Computed values

Crystal; Symmetry; System; Theory; Remark; Result; measured
trigonal WMoS₂Se₂; P3̄m1; -; PET-MAD-S 1.6+D3(BJ) (machine-learned potential); -; cell volume per atom 19 Å^3/atom; -
monoclinic Ga₆AsSb₅; Cm; biaxial ε_∥ = -0.5%, (001) plane; DFT-r2SCAN; -; cell volume per atom 28 Å^3/atom; -
trigonal Bi₆TeSe₅; P3m1; -; PET-OMAD-S+D3(BJ) (machine-learned potential); -; "elastic stiffness coefficient c44 37.83 GPa; Poisson's ratio from the Hill-averaged bulk and shear moduli 0.321"; -
orthorhombic In₃PAsSb; Imm2; -; DFT-PBE; -; E_f -0.2 eV atom⁻¹; -
matlockite (PbFCl); P4/nmm; -; PBE0; -; computed bandgap energy 5.3 eV; band gap = 5.2 eV (single crystal, reflection spectroscopy)
orthorhombic H₂TeO₄ (metatelluric acid); P2₁2₁2₁; biaxial ε_∥ = -1.5%, (001) plane; rev-vdW-DF2; doubtful; harmonic mean of the directional hole effective masses 5.343 m0; -
CdO; Fm-3m; -; DFT (LDA); doubtful; N(E) within ~0.2 eV of E_F 0.044 states/eV per atom; -
tetragonal Rb₆O₂ClI; P4/mmm; -; DFT-PBE; -; "volumetric mass density 3.347 g cm⁻³; average nearest-neighbor distance ⟨d_NN⟩ 3.018 Å; lattice constant a 5.598 Å; c-axis length 11.19 Å; average distance from the Rb site to its 2 nearest neighbors 2.799 Å"; -
Sn2GeSiO8; Cmm2; +2% biaxial strain in the (001) plane; HSE06@PBE; -; computed direct band gap 2.792 eV; -
orthorhombic WMo₂; Fmmm; -; DFT (LDA); doubtful: it includes the strain energy of another functional's geometry; E_f 0.0 eV atom⁻¹; -
orthorhombic NbW₃Te₈; Pmm2; -; DFT-r2SCAN; -; N(E) within ~0.4 eV of E_F 0.322 states/eV per atom; -
BaSrZr2O6; Fm-3m; -; DFT-PBEsol; -; computed direct band gap 3.221 eV; -
rhombohedral CdGePAs; R3m; -3% [0001] uniaxial strain, lateral dimensions fixed; DFT-PBEsol; -; "N(E) within ~0.2 eV of E_F 0.336 states/eV per atom; energy difference ΔE with respect to the unstrained lattice 8.195 meV/atom; uniaxial stress (+ tensile, − compressive) -3.591 GPa"; -
trigonal CSi₂; P3̄m1; -; LAK; -; N(E) within ~0.2 eV of E_F 0.188 states/eV per atom; -
tetragonal Hf₂ZrC₃; I4/mmm; -; DFT-r2SCAN; -; computed bandgap energy 0.0 eV; -
monoclinic BiPO₅; Cc; -; MACE-MPA-0 (machine-learned potential); -; frequency of the lowest Γ-point optical mode (negative values denote imaginary frequencies) 49.04 1/cm; -
monoclinic LiCrS₂; C2/m; biaxial ε_∥ = +1.6%, (001) plane; DFT-PBEsol; -; magnetization M 0.0 μ_B/atom; -
orthorhombic Zr₄O₇Te; Pmm2; -; MACE-MPA-0 (machine-learned potential); doubtful: it relaxed to a cell whose proportions differ from the given one's by over 8%; E_f -3.0 eV atom⁻¹; -
Tl2ZnVF7; Ima2; -; DFT-r2SCAN; -; magnetization M 0.2 μ_B/atom; -
GeSi2N4; P21/m; -; GFN1-xTB (tight binding); -; computed bandgap energy 3.7 eV; -
trigonal Al₄Te₂SeS; P3m1; -; MACE-MPA-0+D3(BJ) (machine-learned potential); -; cell volume per atom 27 Å^3/atom; -
rhombohedral Pb₂HfZrO₆; R3m; +1% [112̄0] uniaxial strain, lateral dimensions fixed; DFT-PBEsol; doubtful; harmonic mean of the directional hole effective masses 0.844 m0; -
hexagonal WMoS₂Te₂; P6̄m2; -; MACE-MPA-0+D3(BJ) (machine-learned potential); -; E_f -0.5 eV atom⁻¹; -
HfSe2; -; sheet; DFT-PBE; -; mean in-plane stiffness (2D Young's modulus) 66.46 N/m; -